First-principles data

* Sr2TiSnO6 in I4/m, no. 87: r2SCANh calculated lowest direct bandgap 4.448 eV
* Ag2HCl in R-3m, no. 166: SevenNet-l3i5 (machine-learned potential) single-crystal elastic constant C11 52.61 GPa, single-crystal elastic constant C12 67.22 GPa, single-crystal elastic constant C13 52.99 GPa, single-crystal elastic constant C33 112.5 GPa, single-crystal elastic constant C44 6.38 GPa
* ordered Ge0.875Si0.125 in Cmm2, no. 35, +2% (001) biaxial strain, out-of-plane dimension fixed: GFN1-xTB (tight binding) energy relative to the unstrained structure 8.640 meV atom⁻¹, ⟨σ∥⟩ (tension positive) 2.803 GPa
* calcium cyanamide in R-3m, no. 166: GGA-PBE lowest zone-centre optic mode frequency (negative when imaginary) 236.4 cm-1, average ε∞ 3.346, orientationally averaged refractive index in the long-wavelength limit 1.829, Δn (ne − no) 0.501
* HfTi4C2N3 in R3m: PET-OMat-S (machine-learned potential) ΔEf -1.43 eV atom⁻¹
* titanium mononitride: MS2 volume 9.5 Å3/atom [expt.: volume = 9.51 Å³/atom (diffraction)]
* ordered ReS0.5Se1.5 in P3m1, no. 156: vdW-DF-cx density of states N(E) averaged over approximately EF ± 0.2 eV 0.728 states/eV per atom
* cubic perovskite cesium calcium fluoride: PBE+U GH 26.81 GPa, E_Hill 67.66 GPa, single-crystal elastic constant C11 92.91 GPa, single-crystal elastic constant C12 24.57 GPa, single-crystal elastic constant C44 22.78 GPa [expt.: shear modulus = 30.6 GPa (Voigt average of measured elastic constants), C11 = 102 GPa, C12 = 25.3 GPa, C44 = 25.5 GPa]
* zirconium dialuminide in Fd-3m, no. 227: PET-MAD-S 1.6 (machine-learned potential) GH 99.18 GPa, E_Hill 229.2 GPa, single-crystal elastic constant C11 256.9 GPa, single-crystal elastic constant C12 37.89 GPa, single-crystal elastic constant C44 92.84 GPa, Poisson's ratio νH in the Hill approximation 0.155
* L10 PtFe, at a pressure of 3 GPa: GGA-PBEsol magnetic moment 0.00 μB per atom [expt.: PtFe (P4/mmm) at ambient pressure: net moment = 1.7 μB/atom]
* M-yttrium tantalate in C2/c, no. 15: GGA-PBE (remark: doubtful: it includes the strain energy of another functional's geometry) ΔEf -3.24 eV atom⁻¹ [expt.: formation enthalpy = -2067 kJ/mol (powder, 298 K, oxide melt solution calorimetry)]
* aluminum nitride: r²SCAN volume 10.4 Å3/atom [expt.: volume = 10.43 Å³/atom (diffraction)]
* SnMgO2 in Imma, no. 74, biaxial ε∥ = +2%, (001) plane: rev-vdW-DF2 energy relative to the unstrained structure 7.249 meV atom⁻¹, ⟨σ∥⟩ (tension positive) 3.518 GPa
* Mg2GaVP4 in I-4, +2% biaxial strain in the (100) plane: optB88-vdW energy relative to the unstrained structure 3.712 meV atom⁻¹, ⟨σ∥⟩ (tension positive) 1.317 GPa
* Cs2IBr in P4/mmm: PET-MAD-S 1.6 (machine-learned potential) bulk modulus K 13 GPa
* Mg2ZnO3 in I4/mmm, no. 139, biaxial ε∥ = -1.6%, (001) plane: rigid-ion Morse (force field) energy relative to the unstrained structure 5.351 meV atom⁻¹, ⟨σ∥⟩ (tension positive) -5.961 GPa